Co7Ti4Ge3Si3 in No. 160 (pressure: 2 GPa) was studied in DFT (PBEsol), where its volume equals 12.2 Å³/atom. ruthenium disulfide in No. 194 was studied in PBE+D3(BJ), where its density of states within about 0.2 eV of the Fermi level equals 0.918 states/eV per atom and its energy relative to the pyrite structure equals 515.9 meV/atom. Within DFT (PBEsol), TlAgLu2 in No. 225 is found to have a lowest optical phonon at the zone centre (negative if imaginary) of 66.50 cm⁻¹. Si5GeP8 in No. 6 was studied in DFT (r2SCAN), where its mean distance from the P site to its 3 nearest neighbours equals 2.259 Å. Within DFT (r2SCAN), TiVC2 in Fd-3m (remark: doubtful: it includes the strain energy of another functional's geometry) is found to have an energy relative to the R-3m order of -0.305 meV/atom. Within DFT-LDA, LaLuAl2O6 in P4/mmm is found to have a bulk modulus of 228 GPa. hexagonal zinc sulfide (starting from the wurtzite structure) was studied in MACE-MPA-0 (machine-learned potential), where its energy relative to the R3m (form 1) structure equals 3.76 meV/atom. In experiments on HgO (Imm2), the volume is 16.13 Å³/atom (diffraction). mercuric oxide in No. 44 was studied in PBE+D4, where its volume equals 17.7 Å³/atom. Within DFT-LDA, K4CdAs2 in R-3m is found to have a calculated smallest direct gap of 0.781 eV. Within DFT (PBEsol), ScIn3N4 in No. 156 (cell parameters taken from In3AlN4) is found to have a mean electron mass of 0.13 m_e. Pb4SnGe5 in No. 119 was studied in DFT (PBEsol), where its volume equals 31.7 Å³/atom. Measurements on HPbOCl (Pnma) find a volume of 17.33 Å³/atom (diffraction). Within rev-vdW-DF2, laurionite (HPbOCl) is found to have a volume of 17.4 Å³/atom.